Computed values

HSE06 hybrid DFT predicts that cubic Ca6HfS8 (space group Fm-3m, No. 225) (uniaxial strain ε = -1.5% along [111]) has an a of 11.29 Å, a ρ of 3.123 g cm⁻³, a mean distance to the closest neighbouring atom of 2.702 Å, a shortest S–neighbor distance in the first coordination shell of 2.568 Å, a maximum first-shell bond length around sulfur of 2.840 Å and a mean lateral strain ε_lat of 0.388 %.
HSE06 hybrid DFT predicts that chalcopyrite zinc tin diarsenide (uniaxial strain ε = +2.4% along [110]) has an a of 5.951 Å, a c lattice constant of 11.64 Å, a ρ of 5.381 g cm⁻³, a mean distance to the closest neighbouring atom of 2.518 Å, a shortest Zn–neighbor distance in the first coordination shell of 2.486 Å and a maximum first-shell bond length around zinc of 2.507 Å. Experimentally, unstrained ZnSnAs2 (chalcopyrite, I-42d) has a = 5.851, c = 11.704 Å (298 K) and a density of 5.53 g/cm³ (pycnometric).
r2SCAN meta-GGA gives rhombohedral YLuO3 (space group R-3c, No. 167) an a of 5.835 Å, a c lattice constant of 14.26 Å, a ρ of 7.388 g cm⁻³ and a mean distance to the closest neighbouring atom of 2.167 Å.
HSE06 hybrid DFT gives Ruddlesden-Popper dibarium stannate (uniaxial strain ε = +1% along [110]) an a of 4.171 Å, a c lattice constant of 13.22 Å, a ρ of 6.602 g cm⁻³, a mean distance to the closest neighbouring atom of 2.228 Å, a shortest Sn–neighbor distance in the first coordination shell of 2.057 Å and a maximum first-shell bond length around tin of 2.086 Å. Experimentally, Ba2SnO4 (I4/mmm) has a density of 6.4 g/cm³ (nanostructure, experimental, nanocrystalline powder, hydrostatic in toluene). Experimentally, unstrained Ba2SnO4 (K2MgF4 type, I4/mmm) has a = 4.14, c = 13.295 Å.
r2SCAN meta-GGA predicts that inverse perovskite Sc3InN has an a of 4.455 Å, a ρ of 4.954 g cm⁻³ and a mean distance to the closest neighbouring atom of 2.412 Å. Measurements on Sc3InN (Pm-3m) find a = 4.45 Å (powder).
r2SCAN meta-GGA gives monoclinic PtPdSi2 (space group P21/m, No. 11) an a of 5.580 Å, a cell parameter along the b axis of 3.560 Å, a c lattice constant of 6.024 Å, a ρ of 9.926 g cm⁻³, a mean distance to the closest neighbouring atom of 2.427 Å and a β (conventional cell) of 90.19 °.
r2SCAN+D3(BJ) predicts that triclinic C16H10HgN4O2 (space group P-1, No. 2) (at a pressure of 1.5 GPa) has an a of 4.519 Å, a cell parameter along the b axis of 7.014 Å, a c lattice constant of 10.67 Å, a ρ of 2.613 g cm⁻³, a mean distance to the closest neighbouring atom of 1.196 Å and a shortest C–neighbor distance in the first coordination shell of 1.080 Å. In the lab, C16H10HgN4O2 (P-1) shows a = 4.555, b = 7.537, c = 10.635 Å (single crystal, 85 K, single-crystal X-ray diffraction, on the paper's own axes).
r2SCAN meta-GGA predicts that BaIrIn2 (space group Cmcm) (at 3 GPa) has an a of 4.449 Å, a c lattice constant of 7.999 Å, a ρ of 9.358 g cm⁻³, a mean distance to the closest neighbouring atom of 2.848 Å, a shortest Ir–neighbor distance in the first coordination shell of 2.790 Å and a relative change in volume ΔV/V_0 of -5.707 %. Experimentally, BaIrIn2 (Cmcm) has a = 4.433, b = 11.513, c = 8.06 Å (diffraction, on the paper's own axes).